Calculated properties

1. monoclinic CuAsO4 (No. 12): DFT (LDA) calculated band gap 0.43 eV
2. orthorhombic Sr2CuO3 (No. 71), ε_biax = +3% in the (100) plane: BEEF-vdW calculated band gap 0.00 eV; vs measured: unstrained Sr2CuO3 (Immm): optical gap = 1.5 eV (roughly, the absorption edge, at an unstated temperature)